Computed values

We ran G0W0 from r2SCAN (with r2SCAN's spin-orbit coupling added) on ordered Ga0.5Al1.5O3 in R3 and found that its theoretical lowest direct energy gap at the G0W0 level including spin–orbit interaction is 8.21 eV and its theoretical Eg,dir − Eg (G0W0+SOC) is 0.09 eV.
When lutetium mercury oxide (Lu2HgO4) in C2/m is calculated with DFT-r2SCAN, the V/N is 14.0 A^3/atom.
We ran DFT-r2SCAN on calcium molybdenum technetium oxide (Ca2MoTc2O12) in C2/c and found that its net magnetic moment μ is 0.00 μ_B/atom.
When yttrium scandium sulfide (YSc3S6) in Ia-3 is calculated with DFT-r2SCAN, the mass per unit volume is 3.07 g/cm3, the energy relative to competing phases is 59 meV/atom and the atomisation energy per atom is 5.59 eV atom⁻¹.
We ran DFT-r2SCAN on Ac3AlN in Pm-3m and found that its V/N is 30.1 A^3/atom.
We ran DFT-r2SCAN on sodium bismuth selenide (NaBiSe2) in P4_12_12 and found that its theoretical minimum direct band gap is 1.24 eV.
When the neutral V_{Cu} defect in sodium copper phosphide (Na2CuP) in Cmcm (under copper-rich conditions) is calculated with DFT-r2SCAN, the defect formation energy is 1.50 eV.
We ran DFT-r2SCAN on lithium magnesium nitride (Li15Mg3N7) in P3m1 and found that its net magnetic moment μ is 0.00 μ_B/atom.
We ran r2SCAN+rVV10 on bismuth rhenium oxide (BiReO5) in P-1 and found that its net magnetic moment μ is 0.00 μ_B/atom.
When NbPS in Immm is calculated with DFT-r2SCAN, the shear modulus is 84 GPa and the Young's modulus is 212 GPa.
When bismuth vanadium tungsten oxide (BiVWO7) in P2_1 is calculated with r2SCAN+rVV10, the heat of formation is -2.13 eV atom⁻¹.
When the (1 0 0) surface plane of ordered TaGa2.5Al0.5 in P2_1 is calculated with DFT-r2SCAN (remark: on (100), next to Ta), the CH4 dissociation barrier starting from the gas-phase molecule at the r2SCAN level is 0.70 eV, the CH4 dissociation barrier relative to the adsorbed molecule at the r2SCAN level is 0.82 eV and the ETS(CH4 dissociation, r²SCAN) is 0.70 eV.
When LiCa3YMg3SeS7 in Pm is calculated with DFT-r2SCAN, the heat of formation is -2.01 eV atom⁻¹.
We ran DFT-r2SCAN on cubic europium(II) fluoride and found that its V/N is 16.3 A^3/atom. In experiments on it, the volume is 16.23 Å³/atom (diffraction).
When intermetallic YPtAl2 in Cmcm is calculated with DFT-r2SCAN, the average vacancy-set energy is 2.16 eV.
When ruthenium aluminum silicide (Ru2AlSi) in Fm-3m is calculated with DFT-r2SCAN, the heat of formation is -0.76 eV atom⁻¹.
When silver niobium oxide (Ag5Nb4O12) in C2/m is calculated with DFT-r2SCAN (remark: the magnetic order is undecided), the net magnetic moment μ is 0.04 μ_B/atom.
When the (1 0 1) surface plane of K2CuSbSe4 in I-4 is calculated with DFT-r2SCAN, the surface energy σ is 0.23 J/m².
When the (0 1 0) surface plane of intermetallic TaSn2 in Fddd is calculated with DFT-PBEsol, the electron work function is 4.20 eV.
We ran r2SCANh on indium gallium tin phosphide (In12Ga11Sn2P23) in Pmm2 and found that its theoretical band gap with SOC is 0.64 eV, its mass per unit volume is 4.58 g/cm3 and its energy relative to competing phases is 69 meV/atom.
When manganese scandium oxide (Mn6Sc2O9) in P-31m is calculated with DFT-r2SCAN, the bulk elastic modulus is 140 GPa.
We ran DFT-HSE06 on ordered Ge0.5Si0.5 in Pnma and found that its theoretical band-gap energy is 0.83 eV. As measured, Ge0.5Si0.5 (alloy, amorphous) has an optical gap of 1.45 eV (film, hydrogenated a-Si,Ge:H, about 50 at.% Ge, glow discharge, Tauc plot).
When beta-molybdenum monoboride is calculated with DFT-r2SCAN, the bulk elastic modulus is 324 GPa. Measurements on MoB (I41/amd) find a bulk modulus of 311 GPa (powder, angle-dispersive X-ray diffraction in a diamond anvil cell).
We ran r2SCAN+rVV10 on YSbCl3 in P-3 and found that its mass per unit volume is 3.31 g/cm3, its energy relative to competing phases is 46 meV/atom and its atomisation energy per atom is 4.31 eV atom⁻¹.
When intermetallic Mn4Al5Bi in P4/nmm is calculated with DFT-r2SCAN, the largest site-resolved magnetic moment is 3.18 μ_B, the magnetic polarization J is 0.00 T, the absolute spin polarisation at the Fermi level is 0.00 % and the energy advantage of parallel spin alignment over the best alternative arrangement is -34.8 meV per magnetic atom.
When holmium gallium oxide (HoGaO3) in P6_3cm is calculated with DFT-r2SCAN, the mass per unit volume is 7.75 g/cm3 and the energy relative to competing phases is 30 meV/atom.
When Cd31CmPTe23S8 in Cm is calculated with DFT-r2SCAN, the bulk elastic modulus is 43 GPa.
We ran DFT-r2SCAN on the (1 3 0) surface plane of lanthanum yttrium iridium nitride (LaY2IrN) in Cmcm and found that its electron work function is 2.87 eV.
When Mg3SiTe in P6_3mc is calculated with r2SCAN+rVV10, the V/N is 25.7 A^3/atom.
We ran DFT-r2SCAN on the (0 1 1) surface plane of Bi12PdTa2WO28 in P1 (remark: perhaps lowered by a distortion) and found that its surface energy σ is 0.64 J/m².
When the (0 0 1) surface plane of lithium barium phosphide (LiBaP) in P4/nmm is calculated with DFT-r2SCAN, the ionisation energy is 1.92 eV.
When Mg4GeS2 in Fd-3m is calculated with DFT-r2SCAN, the net magnetic moment μ is 0.00 μ_B/atom.